First-principles data

When In incorporated on the Ga sublattice (In_Ga) in NiGa4Al [I4/mcm] (substituted fraction x = 1/16) is calculated with TM (remark: doubtful: it includes the strain energy of another functional's geometry), the substitution energy is 0.50 eV. We ran r²SCAN on the (1 1 0) face of LaNb2O6 [C2/m] (14.7 Å thick) and found that its electron affinity is 2.97 eV. We ran rMS-RPBEl on Cd incorporated on the Nb sublattice (Cd_Nb) in cubic perovskite BaNbO3 (substituted fraction x = 1/8) (remark: doubtful: it includes the strain energy of another functional's geometry) and found that its substitution energy is 2.80 eV. When the (0 0 1) face of Fe8Sn [I4/mmm] (5.3 Å thick) is calculated with PET-OMat-S (machine-learned potential), the surface energy is 1.99 J/m2. We ran r²SCAN on a neutral vacancy on the C sublattice (V_C) (site 2 of 3) in TiNb3C3 [R3m] (supercell size: 28 atoms) and found that its density of states within about 0.4 eV of the Fermi level is 0.451 states/eV per atom. We ran r²SCAN on a neutral Ti-on-Hf antisite (Ti_Hf) (site 3 of 3) in Hf3Ti2W3C4 [P3m1] (supercell size: 48 atoms) (remark: doubtful: the cells may differ in a second way, such as a distortion that only some of them made, so their differences needn't come from the stated change) and found that its density of states within about 0.4 eV of the Fermi level is 0.671 states/eV per atom. We ran HISS on a sheet of Ge2ZrF8 [C2/m] (number of layers: 3) and found that its theoretical band gap is 6.43 eV. When the (11-20) surface of CsO3Cl [R3m] (6.3 Å film) is calculated with r²SCAN+rVV10, the ionization energy is 6.61 eV. When lead metastannate [C2/m] is calculated with GGA-PBEsol, the volume is 15.4 Å³/atom. As measured, PbSnO3 (Fd-3m) has a volume of 15.39 Å³/atom (diffraction). We ran GGA-PBEsol on Ca4AuSnN2 [Amm2] and found that its bulk modulus is 56 GPa. When CaRh4P3 [P4/mmm] is calculated with r²SCAN, the density of states within about 0.4 eV of the Fermi level is 0.358 states/eV per atom. We ran r²SCAN on the (1 0 0) face of Sr2CoTcO6 [I4/m] (10.9 Å thick) (remark: not the ground state) and found that its electron affinity is 4.62 eV. We ran HSE on the (1 1 0) face of Hf5RuRh4 [P4/mmm] (7.0 Å thick) and found that its density of states within about 0.2 eV of the Fermi level is 0.390 states/eV per atom. When the (1 1 0) face of PtAg5 [P4/mmm] (4.0 Å thick) is calculated with r²SCAN, the mean distance to the nearest neighbour is 2.774 Å, the distance between the film's outermost nuclei is 2.124 Å and the shortest distance between two atoms is 2.665 Å. When the (1 1 0) face of NbWMo2 [F-43m] (4.5 Å thick) is calculated with HSE, the work function is 4.37 eV. We ran r²SCAN on the (001) surface of Tl2CdGeSe4 [I-42m] (16.7 Å film) (remark: doubtful) and found that its work function is 5.41 eV. When Cd incorporated on the In sublattice (Cd_In) (site 1 of 3) in YSc2In3N6 [Pmm2] (substituted fraction x = 1/6) is calculated with HSE, the theoretical widest gap near the Fermi level is 2.034 eV and the theoretical gap between filled and empty levels is 0.000 eV. When Au incorporated on the Ag sublattice (Au_Ag) in AgCu6 [I4/mmm] (substituted fraction x = 1/5) is calculated with r²SCAN+SOC (remark: doubtful: it includes the strain energy of another functional's geometry), the substitution energy is -0.38 eV. When ZnCr2Te4 [Fd-3m] is calculated with BEEF-vdW, the density of states within about 0.4 eV of the Fermi level is 0.225 states/eV per atom, the spin polarisation near the Fermi level is 71.37 % and the largest spin moment on one atom is 3.085 μB. We ran LDA (VWN) on HfCoSn [P-62c] and found that its density of states within about 0.4 eV of the Fermi level is 0.463 states/eV per atom. When Ba2CaGeTe4 [P2/m] is calculated with PBE0-1/3, the theoretical band gap is 3.36 eV. We ran SCAN on W incorporated on the Ta sublattice (W_Ta) in TaNbMoP3 [P3m1] (substituted fraction x = 1/4) and found that its density of states within about 0.4 eV of the Fermi level is 0.360 states/eV per atom. We ran r²SCAN on the (10-10) face of Ti3TaSn2 [P-3m1] (16.1 Å thick) and found that its density of states within about 0.2 eV of the Fermi level is 0.815 states/eV per atom. We ran r²SCAN on Ta incorporated on the Sr sublattice (Ta_Sr) in tetragonal perovskite strontium hafnate (substituted fraction x = 1/8) and found that its lattice constant a is 5.710 Å, its lattice constant c is 8.198 Å, its mean distance from the doped site to its 8 nearest neighbours is 2.698 Å and its change in volume per atom is -1.603 %.